Calculated properties

| compound | space group | case | functional | remark | result | expt. |
|---|---|---|---|---|---|---|
| VSn2PtS8 | P-3m1 | no spin | rev-vdW-DF2 | - | average volume per atom 20.5 Å³ per atom | - |
| cesium palladium fluoride Cs2PdF6 | No. 225 | - | SCAN+rVV10 | - | average volume per atom 19.2 Å³ per atom | volume = 20.25 Å³/atom (diffraction) |
| WInO4 | P-3m1 | -1% biaxial strain in the (10-10) plane | GGA-PBEsol | doubtful | hole eff. mass (directional harmonic avg.) 2.465 m0 | - |
| V2Ti2CN3 | No. 65 | +3.6% [001] uniaxial strain | TM | - | mean density of states in a window of roughly ±0.2 eV centred on EF 0.481 states/eV per atom | - |
| CoNiPt2 | Pmm2 | - | BEEF-vdW | - | magnetic moment 0.82 μ_B/atom | - |
| ordered Sr0.5Ca0.5PdAl2Si | No. 5 | (100) biaxial strain, ε = +2.4% | r2SCAN meta-GGA | - | unit-cell parameter a 5.786 Å; b-axis lattice constant 11.26 Å; lattice parameter c 6.017 Å; theoretical density 4.280 g/cc; average nearest-neighbor distance 2.659 Å; shortest Ca nearest-neighbour distance 3.127 Å | - |
| intermetallic Ti4CuRh | No. 123 | - | AM05+SOC | - | mean density of states in a window of roughly ±0.2 eV centred on EF 0.602 states/eV per atom | - |
| yttrium copper oxide YCu2O4 | No. 88 | +3% biaxial (001) strain at constant perpendicular cell length | r2SCAN meta-GGA | - | electron spin polarization in an energy window around EF 86.24 %; max. atomic spin moment ms 0.328 μ_B; energy relative to the unstrained structure 19.59 meV/atom; mean in-plane normal stress in the tension-positive convention 9.500 GPa | - |
| BeHg4Te5 | I-4 | +1.6% biaxial strain in the (001) plane | HSEsol | - | theoretical band-gap energy 0.45 eV | - |
| cobalt palladium telluride Co3PdTe8 | No. 12 | -1.6% [010] uniaxial strain | PBEsol+DMFT | - | long-time d-shell moment in the paramagnet (maximum over sites) 0.081 μ_B; max. instantaneous d moment 1.335 μ_B; mass enhancement m*/m 1.118 | - |
| wolframite-type magnesium molybdate | - | - | AM05 | - | electron effective mass m* 1.64 m0 | - |
| HfBaN2O8 | No. 164 | - | GGA-PBEsol | doubtful: two programs disagree under PBEsol | hole eff. mass (directional harmonic avg.) 2.366 m0 | - |
| Fr3HBr2 | P-3m1 | - | HLE17 | - | electron effective mass m* 0.55 m0 | - |
| ordered VMo0.5W0.5S4 | No. 25 | - | r2SCAN-L | - | mean density of states in a window of roughly ±0.4 eV centred on EF 0.500 states/eV per atom | - |
| AlBiS | C2/m | - | r2SCAN+D3(BJ) | - | theoretical density 5.471 g/cc; average nearest-neighbor distance 2.439 Å; b-axis lattice constant 3.882 Å; lattice parameter c 7.323 Å; β (conventional cell) 111.7 °; avg. NN distance at the Al site (4 neighbors) 2.433 Å | - |
| intermetallic Zr2MnZn | No. 123 | at a pressure of 5 GPa | r2SCAN meta-GGA | - | unit-cell parameter a 4.501 Å; lattice parameter c 3.269 Å; theoretical density 7.590 g/cc; average nearest-neighbor distance 2.782 Å; shortest Zr nearest-neighbour distance 2.782 Å; longest Zr–neighbour distance in the first coordination sphere 2.782 Å | - |